As measured, Fe2AlB2 (Cmmm) has an ordered moment of 1.22 μB (for Fe, 5 K, SQUID saturation magnetization per Fe atom). Calculations on Fe2AlB2 MAB phase with PBEsol yield an electronic DOS in a window of about ±0.2 eV centered on the Fermi energy of 0.510 states/eV per atom, a spin polarisation near the Fermi level of -11.42 % and a maximum local spin moment of 1.187 μ_B.

With PBEsol, we obtain for BaZnInGa2 (Imm2) an electronic DOS in a window of about ±0.2 eV centered on the Fermi energy of 0.363 states/eV per atom, a Hill shear modulus of 30.85 GPa, an E_VRH of 77.11 GPa, a ħω_p (directional average) of 5.225 eV, a ρ0λ averaged over transport directions of 15.26 10⁻¹⁶ Ω m² and a ν_VRH of 0.249.

Calculations on CuCo2Al3 (P4/mmm) (fixed AgCo2Al3 cell) with r²SCAN yield an electronic DOS in a window of about ±0.2 eV centered on the Fermi energy of 0.419 states/eV per atom.

With AM05, we obtain for Hf2Cu2Si2AsP (P4mm) an electronic DOS in a window of about ±0.2 eV centered on the Fermi energy of 0.167 states/eV per atom.